* CoCu2NPd (P4/mmm), under biaxial strain of -1.5% in the (001) plane: r2SCAN+SOC total magnetic moment per atom 0.35 μ_B/atom
* CCo2RuSc (P4/mmm): PBEsol+SOC total magnetic moment per atom 0.19 μ_B/atom
* L10 FeNi (P4/mmm), -1.5% uniaxial strain parallel to [100]: WC total magnetic moment per atom 1.61 μ_B/atom [experiment: unstrained FeNi (alloy, Fm-3m): saturation moment per atom = 1.64 μB (magnetic induction)]
* MnNbTe4 (P2/m): rVV10 total magnetic moment per atom 0.58 μ_B/atom